First-principles data

zinc-blende BeS [F-43m, No. 216], -0.5% [110] uniaxial strain | PET-OMAD-S (machine-learned potential) | energy relative to the unstrained cell: 0.195 meV/atom | uniaxial stress, positive in tension: -0.848 GPa
CuIr [P4/mmm] | DFT (PBEsol) | elastic constant C44: 115.0 GPa | Drude plasma energy (mean over directions): 7.537 eV | Drude plasma energy (in the basal plane): 8.099 eV | Drude plasma energy (along c): 6.262 eV | resistivity times mean free path, ρλ (mean over directions): 4.365 10⁻¹⁶ Ω m² | resistivity times mean free path, ρλ (in the basal plane): 4.026 10⁻¹⁶ Ω m²
half-Heusler LiPZn, at 4 GPa | PBEsol+D3(BJ) | hole mass (harmonic mean over directions): 0.226 m_e
rock-salt CTi [Fm-3m, No. 225] | optB88-vdW | formation energy: -1.0 eV per atom; vs experiment: formation enthalpy = -184.1 kJ/mol, or -0.954 eV/atom (298.15 K, oxygen bomb calorimetry)
AuCuInSb [P3m1, No. 156] | DFT (r2SCAN) | volume: 21 Å³ per atom
zinc-blende CdTe [F-43m, No. 216], +1.6% [110] uniaxial strain | PBE+D4 | energy relative to the unstrained cell: 0.858 meV/atom | uniaxial stress, positive in tension: 0.555 GPa
HfZrNb2N4 [P-6m2] | DFT (r2SCAN) | volume: 11 Å³ per atom
wurtzite CdSe, at 1 GPa | GLLB-SC | calculated smallest direct gap: 1.570 eV; vs experiment: CdSe (hexagonal, P63mc) at ambient pressure: band gap = 1.74 eV
AuIn2 [Fm-3m], -0.8% biaxial strain in the (001) plane | PBE+D3(BJ) | density of states within about 0.2 eV of the Fermi level: 0.341 states/eV per atom | mean Fermi velocity: 11.49 10⁵ m/s
zinc-blende BP [F-43m, No. 216] | DFT (PBEsol) | volume: 12 Å³ per atom; vs experiment: volume = 11.68 Å³/atom (diffraction)
GeN2Zn [R-3m, No. 166], under biaxial strain of +2.4% in the (0001) plane | DFT (PBEsol) | electron effective mass: 0.62 electron masses
AlCNb2 MAX phase | AM05 | volume: 14 Å³ per atom
PtSbY [F-43m, No. 216] | PET-OMAD-S (machine-learned potential) | volume: 23 Å³ per atom; vs experiment: volume = 23.05 Å³/atom (diffraction)
chalcopyrite N2NaP | DFT (r2SCAN) (remark: doubtful: it includes the strain energy of another functional's geometry) | formation energy: -0.8 eV per atom
AlB2P3 [Imm2] | PET-OMAD-S (machine-learned potential) | shear modulus (Hill average): 85.46 GPa | Young's modulus (Hill average): 209.6 GPa | highest zone-centre vibration of the computed cell: 731.4 cm⁻¹ | energy of mixing from BP and AlP in the F-43m structure: 162.9 meV/atom | Poisson's ratio (Hill average): 0.226 | Vickers hardness (empirical estimate): 12.90 GPa
L12 Ga3Sc, under biaxial strain of -0.75% in the (111) plane | DFT (PBEsol) | resistivity times mean free path, ρλ (along c): 9.032 10⁻¹⁶ Ω m² | energy relative to the unstrained cell: 0.971 meV/atom | mean in-plane stress, positive in tension: -1.188 GPa
HfO4Si [I41/amd, No. 141], at 6 GPa | HSE06@PBE | calculated band gap: 7.6 eV; vs experiment: HfO4Si (amorphous) at ambient pressure: band gap = 6.0 eV
rock-salt LaP [Fm-3m, No. 225], at 2 GPa | DFT (PBEsol) | Poisson's ratio (Hill average): 0.264 | longitudinal speed of sound in a polycrystal: 5.256 km/s | transverse speed of sound in a polycrystal: 2.977 km/s | elastic Debye temperature: 332.5 K
HfSiTi [F-43m, No. 216] | DFT (PBEsol) (remark: doubtful: the cell is unstable against strain in DFT) | elastic constant C11: 60.37 GPa | elastic constant C12: 93.13 GPa | elastic constant C44: -21.30 GPa
NiAs-type ScTe [P63/mmc, No. 194], +1.2% [0001] uniaxial strain | DFT (PBE) | calculated band gap: 0.0 eV
B6Ca [Pm-3m, No. 221] | DFT (r2SCAN) | calculated band gap: 0.0 eV; vs experiment: band gap = 1.0 eV (at X point, approximate, ARPES)
tetragonal BaO2 [I4/mmm, No. 139] | DFT (PBE) | calculated band gap: 2.3 eV
C4NbTa3 [Pm-3m, No. 221] | DFT (PBEsol) | bulk modulus: 340 GPa
CuRu [P-6m2, No. 187] | PET-OMAD-S (machine-learned potential) (remark: without LO-TO splitting) | highest zone-center phonon: 257 cm⁻¹
rock-salt SeSr | PBE+D3 | calculated band gap: 2.1 eV; vs experiment: band gap = 3.81 eV (NaCl type, single crystal, 2 K, indirect, X conduction band to Γ valence band)
B1 BrLi | DFT-LDA | longitudinal speed of sound in a polycrystal: 4.039 km/s | transverse speed of sound in a polycrystal: 2.390 km/s | elastic Debye temperature: 297.0 K; vs experiment: longitudinal speed of sound = 3.621 km/s (isotropic speed), transverse speed of sound = 2.072 km/s (isotropic speed), Debye temperature = 340 K
rock-salt NaBr [Fm-3m], +3% biaxial strain in the (111) plane, other dimensions held | GW (G0W0 from LDA) | calculated band gap: 6.4 eV; vs experiment: unstrained NaBr (Fm-3m): band gap = 7.1 eV
Ag [Fm-3m, No. 225], under biaxial strain of +1.5% in the (001) plane | DFT-LDA | density of states within about 0.2 eV of the Fermi level: 0.252 states/eV per atom | mean Fermi velocity: 14.71 10⁵ m/s | Drude plasma energy (mean over directions): 9.415 eV | Drude plasma energy (in the basal plane): 9.422 eV | Drude plasma energy (along c): 9.400 eV | resistivity times mean free path, ρλ (mean over directions): 8.252 10⁻¹⁶ Ω m²; vs experiment: unstrained Ag (Fm-3m): plasma energy = 9.01 eV, plasma energy = 9 eV (approximate, Drude plasma energy), plasma energy = 9.1 eV (Drude model parameter)
AlInN2 [R-3m, No. 166], +3.38% shear deformation between [1-100] and [0001] | DFT (PBEsol) | bulk modulus: 214 GPa
HfAu2Ga [Fm-3m] | PET-OMAD-S (machine-learned potential) | lowest optical phonon at the zone centre (negative if imaginary): 85.99 cm⁻¹
rock-salt CHf | DFT (r2SCAN) | density of states within about 0.2 eV of the Fermi level: 0.120 states/eV per atom
α-Sn [Fd-3m, No. 227] | DFT (PBEsol) | volume: 35 Å³ per atom; vs experiment: volume = 34.19 Å³/atom (diffraction)